{"compound": "Ir", "space_group": "Cmcm", "method": "MACE-MPA-0 (machine-learned potential)", "atomic volume [Å^3/atom]": 14, "observed": "Ir (Fm-3m): volume = 14.15 Å³/atom (diffraction)"}